- BiMg2VO6 [Pnma]: DFT-HSE06 (remark: of the electrons alone, at long wavelengths) refr. index 1.88, n_max − n_min 0.141
- X2-YSO [C2/c], based on the r2SCAN crystal structure: DFT-HSE06 (remark: on the structure from r²SCAN, of the electrons alone, at long wavelengths) refr. index 1.78, n_max − n_min 0.0233; vs experiment: refractive index 1.8 (monoclinic C, single crystal)
- Er-211 (Er211): PBE+D3 (remark: of the electrons alone, at long wavelengths) refr. index 2.55, n_max − n_min 0.537
- stolzite (PWO): BLYP (remark: of the electrons alone, at long wavelengths) refr. index 2.13, n_max − n_min 0.0629; vs experiment: refractive index 2.3 (single crystal), size of the birefringence 0.08 (stolzite, at 589 nm)
- Sr5Nb4O15 [P-3c1]: DFT (LDA) (remark: of the electrons alone, at long wavelengths) refr. index 2.23, n_max − n_min 0.148
- DyFeO3 [Pnma]: RPBE (remark: of the electrons alone, at long wavelengths) refr. index 3.15, n_max − n_min 0.158; vs experiment: size of the birefringence 0.034 (orthorhombic perovskite, at 633 nm)
- BaY2CuO5 [Pnma], on the r2SCAN+rVV10 structure: DFT-HSE06 (remark: on the structure from r²SCAN+rVV10, of the electrons alone, at long wavelengths) refr. index 2.05, n_max − n_min 0.0542
- c-boron phosphide: DFT-PBE (remark: of the electrons alone, at long wavelengths) refr. index 3.03, n_max − n_min 0.000; vs experiment: refractive index 3.34 (at 458 nm, 298 K, Brewster angle)
- copper metaborate CuB2O4: BLYP (remark: of the electrons alone, at long wavelengths) refr. index 2.25, n_max − n_min 0.192; vs experiment: refractive index 1.75 (at 589 nm), size of the birefringence 0.0031 (at 800 nm, 293 K, static birefringence at the 1.55 eV probe energy)
- rock-salt lithium chloride, based on the r2SCAN crystal structure: r²SCAN with independent particles and G0W0's gap, at 589 nm refr. index 1.65, n_max − n_min 0.000; vs experiment: refractive index 1.662 (NaCl type, at 589 nm, 291 K)
- cubic Sc2O3 [Ia-3], on the r2SCAN+rVV10 structure: DFT-r2SCAN (remark: of the electrons alone, at long wavelengths) refr. index 2.06, n_max − n_min 0.000; vs experiment: refractive index 1.96 (polycrystal, at 1060 nm)
- rock-salt lead(II) sulfide: r²SCAN+D3 (remark: of the electrons alone, at long wavelengths) refr. index 3.79, n_max − n_min 0.000; vs experiment: refractive index 4 (at 1000 nm)
- wolframite-type manganese molybdate, based on the r2SCAN crystal structure: DFT-HSE06 (remark: on the structure from r²SCAN, of the electrons alone, at long wavelengths) refr. index 2.48, n_max − n_min 0.274; vs experiment: MnMoO4 (C2/m): refractive index 2.11 (mean index, strongly birefringent)
- BaLa2ZnO5 [I4/mcm]: HSEsol (remark: of the electrons alone, at long wavelengths) refr. index 2.05, n_max − n_min 0.0231
- cubic KTO, based on the r2SCAN crystal structure: r²SCAN with independent particles and G0W0's gap, at 589 nm refr. index 2.13, n_max − n_min 0.000; vs experiment: refractive index 2.152 (single crystal, refractive index at 1539 nm)
- BIBO (BiBO): r²SCAN0 (remark: of the electrons alone, at long wavelengths) refr. index 1.76, n_max − n_min 0.142; vs experiment: refractive index 1.7854 (single crystal, middle principal value)
- NiO (nickel(II) oxide) [Fm-3m]: BLYP (remark: of the electrons alone, at long wavelengths) refr. index 4.05, n_max − n_min 0.000; vs experiment: refractive index 2.37 (at 670.8 nm), size of the birefringence 0.003 (at 590 nm, thin layer, single antiferromagnetic domain below Néel temperature, optic axis [111], approximate)
- gray selenium, lattice parameters and atomic positions from r2SCAN+rVV10: DFT-r2SCAN (remark: of the electrons alone, at long wavelengths) refr. index 3.28, n_max − n_min 0.777; vs experiment: refractive index 3 (at 589 nm, in the basal plane, uniaxial form), size of the birefringence 1.04 (trigonal)
- BaGd2CuO5 [Pnma], on the r2SCAN+U structure: DFT-HSE06 (remark: on the structure from r²SCAN+U, of the electrons alone, at long wavelengths) refr. index 2.08, n_max − n_min 0.0621
- Ba3NiTa2O9 (barium nickel tantalate) [P-3m1]: PBE0 (remark: of the electrons alone, at long wavelengths) refr. index 2.07, n_max − n_min 0.0142
- BiTeI (bismuth telluride iodide) [P3m1]: B3LYP (remark: it relaxed far from the starting structure; of the electrons alone, at long wavelengths) refr. index 2.38, n_max − n_min 1.22
- chalcopyrite ZnSiP2 [I-42d]: revPBE (remark: of the electrons alone, at long wavelengths) refr. index 3.23, n_max − n_min 0.0213; vs experiment: refractive index 3.31 (at 600 nm, in the basal plane, 300 K), size of the birefringence 0.007 (at 2066 nm, 300 K)
- TmFeO3 (thulium orthoferrite) [Pnma]: PBE+U (remark: of the electrons alone, at long wavelengths) refr. index 2.49, n_max − n_min 0.0860
- scheelite-type CaMoO4 [I41/a]: r²SCAN+D3 (remark: of the electrons alone, at long wavelengths) refr. index 1.95, n_max − n_min 0.00319; vs experiment: refractive index 1.97 (powellite, at 589 nm, anisotropic crystal), size of the birefringence 0.011 (powellite, at 589 nm)
- Ba5Ta4O15 [P-3m1]: B3LYP (remark: of the electrons alone, at long wavelengths) refr. index 2.03, n_max − n_min 0.106
- Ca4PrO(BO3)3 (praseodymium calcium oxyborate) [Cm]: DFT-HSE06 (remark: of the electrons alone, at long wavelengths) refr. index 1.70, n_max − n_min 0.0323
- Bi2MoO6 [P21/c]: DFT-PBEsol (remark: of the electrons alone, at long wavelengths) refr. index 2.40, n_max − n_min 0.0387
- NaBrO3 (sodium bromate) [P2_13]: DFT-PBEsol (remark: of the electrons alone, at long wavelengths) refr. index 1.69, n_max − n_min 0.000; vs experiment: refractive index 1.617 (single crystal, at 589 nm, 298 K)
- chalcopyrite AGSe: HSE06+D3 (remark: of the electrons alone, at long wavelengths) refr. index 2.63, n_max − n_min 0.0391; vs experiment: refractive index 2.57 (chalcopyrite), size of the birefringence 0.033 (single crystal, negative uniaxial)
- orthorhombic gadolinium scandate: DFT-PBE (remark: of the electrons alone, at long wavelengths) refr. index 2.23, n_max − n_min 0.0617; vs experiment: GdScO3 (Pnma): refractive index 2.17 (film, ellipsometry at 400 nm)
- KVO3 (potassium metavanadate) [Pbcm]: DFT (LDA) (remark: of the electrons alone, at long wavelengths) refr. index 1.89, n_max − n_min 0.142; vs experiment: refractive index 1.842 (at 589 nm, middle principal value), size of the birefringence 0.142
- orthorhombic germanium monosulfide [Pnma], lattice parameters and atomic positions from r2SCAN+rVV10: r²SCAN+rVV10 with independent particles and HSE06's gap (remark: at long wavelengths) refr. index 3.21, n_max − n_min 0.0640; vs experiment: refractive index 3.267 (at 589 nm)